Simulation summary

monoclinic As1 Au2 Cs3 P1 Rb1 (space group Pm, #6) was studied in r2SCAN, where its density equals 5.794 g/cm³, its mean distance to the nearest neighbour equals 3.035 Å, its lattice constant a equals 6.556 Å, its lattice constant b equals 6.694 Å, its lattice constant c equals 6.819 Å and its β of the conventional cell equals 109.5 °.
hexagonal Al5 Cu1 (space group P-62m, #189) was studied in r2SCAN, where its density equals 3.619 g/cm³, its mean distance to the nearest neighbour equals 2.730 Å and its mean distance from the Cu site to its 12 nearest neighbours equals 2.770 Å.
orthorhombic Ni1 Ru1 Ti1 W1 (space group Pmmm, #47) was studied in r2SCAN, where its density equals 11.73 g/cm³, its mean distance to the nearest neighbour equals 2.638 Å, its lattice constant a equals 3.622 Å, its lattice constant b equals 3.837 Å, its lattice constant c equals 3.986 Å and its mean distance from the Ti site to its 12 nearest neighbours equals 2.699 Å.
cubic Au1 Ca3 N1 (space group Pm-3m, #221) (ε_[001] = -1.2%, uniaxial) was studied in r2SCAN, where its density equals 4.990 g/cm³, its mean distance to the nearest neighbour equals 2.590 Å, its shortest distance from Ca to its first shell of neighbours equals 2.374 Å, its longest distance from Ca to its first shell of neighbours equals 2.409 Å and its mean transverse strain equals 0.244 %.
Within PBEsol, monoclinic Ag3 Al1 La1 (space group Cm, #8) is found to have a density of 7.848 g/cm³, a mean distance to the nearest neighbour of 2.687 Å, a lattice constant a of 7.708 Å, a lattice constant b of 6.503 Å, a lattice constant c of 5.060 Å and a β of the conventional cell of 125.3 °.
trigonal Ag2 Mg1 Pt3 (space group P-3m1, #164) was studied in r2SCAN, where its density equals 14.30 g/cm³, its mean distance to the nearest neighbour equals 2.729 Å, its lattice constant a equals 4.485 Å, its lattice constant c equals 5.501 Å and its mean distance from the Pt site to its first shell of neighbours equals 2.885 Å.
Within r2SCAN, Ti6WO12 (space group R-3) is found to have a density of 5.620 g/cm³, a mean distance to the nearest neighbour of 1.979 Å, a lattice constant a of 9.068 Å, a lattice constant c of 8.253 Å and a mean distance from the Ti site to its 6 nearest neighbours of 2.031 Å.
Within r2SCAN, rock-salt ZrO (space group Fm-3m) is found to have a density of 7.434 g/cm³, a mean distance to the nearest neighbour of 2.288 Å, a lattice constant a of 4.576 Å and a mean distance from the O site to its 6 nearest neighbours of 2.288 Å. Experimentally, it has a = 4.62 Å (diffraction).
Within r2SCAN, NaLi2BiBr6 (space group R-3) is found to have a density of 4.114 g/cm³, a mean distance to the nearest neighbour of 2.744 Å, a lattice constant a of 6.981 Å, a lattice constant c of 20.81 Å and a mean distance from the Bi site to its 6 nearest neighbours of 2.871 Å.
tetragonal Cr5 Ta3 (space group P4/mmm, #123) was studied in r2SCAN, where its density equals 12.03 g/cm³, its mean distance to the nearest neighbour equals 2.572 Å, its lattice constant a equals 3.011 Å, its lattice constant c equals 12.23 Å and its mean distance from the Ta site to its 8 nearest neighbours equals 2.663 Å.
Ag2NiAl3 (space group P4/mmm) was studied in r2SCAN, where its density equals 6.723 g/cm³, its mean distance to the nearest neighbour equals 2.632 Å, its lattice constant a equals 2.938 Å, its lattice constant c equals 10.17 Å and its mean distance from the Ag site to its 14 nearest neighbours equals 2.929 Å.
Within HSE06, triclinic Al4 S1 Se5 (space group P1, #1) is found to have a density of 3.586 g/cm³, a mean distance to the nearest neighbour of 2.345 Å, a lattice constant a of 6.713 Å, a lattice constant b of 6.767 Å, a lattice constant c of 7.298 Å and a mean distance from Se to its 2 nearest neighbours of 2.384 Å.
rhombohedral As1 La3 O6 (space group R-3, #148) was studied in r2SCAN, where its density equals 5.826 g/cm³, its mean distance to the nearest neighbour equals 2.257 Å, its lattice constant a equals 10.09 Å, its lattice constant c equals 11.39 Å and its mean distance from As to its 6 nearest neighbours equals 2.203 Å.
Y2MoWO8 (space group C2) was studied in r2SCAN, where its density equals 6.671 g/cm³, its mean distance to the nearest neighbour equals 1.951 Å, its lattice constant a equals 6.897 Å, its lattice constant b equals 10.97 Å, its lattice constant c equals 5.053 Å and its β of the conventional cell equals 130.3 °.
VMo (space group Pm-3m) (1 + 1 superlattice) was studied in r2SCAN, where its density equals 8.546 g/cm³, its mean distance to the nearest neighbour equals 2.647 Å, its lattice constant a equals 3.056 Å, its mean distance from Mo to its 8 nearest neighbours equals 2.647 Å and its mean distance from V to its 8 nearest neighbours equals 2.647 Å.
orthorhombic Ir1 Si2 Ta1 (space group Pmc21, #26) was studied in r2SCAN, where its density equals 12.29 g/cm³, its mean distance to the nearest neighbour equals 2.408 Å, its lattice constant a equals 3.988 Å, its lattice constant b equals 4.636 Å, its lattice constant c equals 6.276 Å and its mean distance from the Ta site to its 7 nearest neighbours equals 2.608 Å.
Within r2SCAN, trigonal C3 Si1 Ta1 Ti1 (space group P3m1, #156) is found to have a density of 6.489 g/cm³, a mean distance to the nearest neighbour of 1.980 Å, a lattice constant a of 3.248 Å, a lattice constant c of 8.207 Å and a mean distance from the Ti site to its 4 nearest neighbours of 2.030 Å.
Within PBEsol, hexagonal C2 Lu4 P1 Sn1 (space group P-6m2, #187) is found to have a density of 9.708 g/cm³, a mean distance to the nearest neighbour of 2.546 Å, a lattice constant a of 3.498 Å, a lattice constant c of 14.10 Å and a mean distance from the P site to its 12 nearest neighbours of 3.128 Å.
orthorhombic Mo1 Pt1 Ru1 Ti1 (space group Pmmm, #47) was studied in r2SCAN, where its density equals 12.28 g/cm³, its mean distance to the nearest neighbour equals 2.698 Å, its lattice constant a equals 3.803 Å, its lattice constant b equals 3.828 Å, its lattice constant c equals 4.086 Å and its mean distance from the Ti site to its 12 nearest neighbours equals 2.763 Å.
Within PBEsol, cubic Ag1 Ga1 Zr1 (space group F-43m, #216) is found to have a density of 7.468 g/cm³, a mean distance to the nearest neighbour of 2.687 Å, a lattice constant a of 6.206 Å and a mean distance from the Ag site to its 8 nearest neighbours of 2.687 Å.
monoclinic Hg3 S2 Se2 Te2 Zn3 (space group Cm, #8) was studied in r2SCAN, where its density equals 6.595 g/cm³, its mean distance to the nearest neighbour equals 2.483 Å, its lattice constant a equals 15.58 Å, its lattice constant b equals 4.242 Å, its lattice constant c equals 10.09 Å and its β of the conventional cell equals 105.6 °.
hexagonal Mo1 S3 (space group P63, #173) was studied in r2SCAN, where its density equals 3.754 g/cm³, its mean distance to the nearest neighbour equals 2.195 Å, its lattice constant a equals 6.025 Å, its lattice constant c equals 5.407 Å and its mean distance from the S site to its first shell of neighbours equals 2.195 Å.
gamma′-Ni3Al (biaxial ε∥ = +0.8%, (001) plane) was studied in r2SCAN, where its density equals 7.644 g/cm³, its mean distance to the nearest neighbour equals 2.491 Å, its shortest distance from Ni to its first shell of neighbours equals 2.491 Å, its longest distance from Ni to its first shell of neighbours equals 2.513 Å and its strain normal to the (001) plane equals -0.977 %. In the lab, unstrained Ni3Al (Pm-3m) shows a density of 7.5 g/cm³.
Within r2SCAN, tetragonal Hf1 P2 Sc1 V2 (space group I4mm, #107) is found to have a density of 7.103 g/cm³, a mean distance to the nearest neighbour of 2.562 Å, a lattice constant a of 3.622 Å, a lattice constant c of 13.80 Å and a mean distance from the Hf site to its 13 nearest neighbours of 2.962 Å.
rhombohedral Ni3 Rh1 Ta2 (space group R-3m, #166) was studied in r2SCAN, where its density equals 13.32 g/cm³, its mean distance to the nearest neighbour equals 2.526 Å, its lattice constant a equals 4.746 Å, its lattice constant c equals 12.28 Å and its mean distance from the Rh site to its 6 nearest neighbours equals 2.463 Å.
Within r2SCAN, orthorhombic Ge1 Mg2 N4 Pb1 (space group Pmn21, #31) is found to have a density of 6.003 g/cm³, a mean distance to the nearest neighbour of 1.955 Å, a lattice constant a of 6.663 Å, a lattice constant b of 5.884 Å, a lattice constant c of 5.425 Å and a mean distance from the Pb site to its 4 nearest neighbours of 2.197 Å.
orthorhombic Ni2 Pt1 Ru3 W2 (space group Fmmm, #69) was studied in r2SCAN, where its density equals 15.11 g/cm³, its mean distance to the nearest neighbour equals 2.637 Å, its lattice constant a equals 7.337 Å, its lattice constant b equals 7.580 Å, its lattice constant c equals 7.774 Å and its mean distance from Ru to its 12 nearest neighbours equals 2.675 Å.
orthorhombic Cd1 Hg1 Te3 Zn1 (space group Pmm2, #25) was studied in r2SCAN, where its density equals 6.397 g/cm³, its mean distance to the nearest neighbour equals 2.714 Å, its lattice constant a equals 4.523 Å, its lattice constant b equals 13.60 Å, its lattice constant c equals 6.425 Å and its mean distance from the Te site to its 4 nearest neighbours equals 2.778 Å.
Within r2SCAN, monoclinic Ba3 Cd2 Mg3 Pd3 Zn1 (space group Cm, #8) is found to have a density of 5.444 g/cm³, a mean distance to the nearest neighbour of 2.852 Å, a lattice constant a of 8.207 Å, a lattice constant b of 14.22 Å, a lattice constant c of 6.335 Å and a β of the conventional cell of 115.5 °.
Hf2WGa3 (space group R-3m) was studied in r2SCAN, where its density equals 12.20 g/cm³, its mean distance to the nearest neighbour equals 2.757 Å, its lattice constant a equals 5.227 Å, its lattice constant c equals 12.95 Å and its mean distance from the Ga site to its 6 nearest neighbours equals 2.620 Å.
Within r2SCAN, cubic Hf3 Ru4 Si1 (space group Im-3m, #229) is found to have a density of 12.87 g/cm³, a mean distance to the nearest neighbour of 2.727 Å, a lattice constant a of 6.298 Å, a mean distance from Si to its 8 nearest neighbours of 2.727 Å and a mean distance from Hf to its 8 nearest neighbours of 2.727 Å.
Within r2SCAN, Al2InP3 (space group P6322) is found to have a density of 4.061 g/cm³, a mean distance to the nearest neighbour of 2.579 Å, a lattice constant a of 6.405 Å, a lattice constant c of 6.023 Å, a mean distance from Al to its 6 nearest neighbours of 2.596 Å and a mean distance from In to its 6 nearest neighbours of 2.648 Å.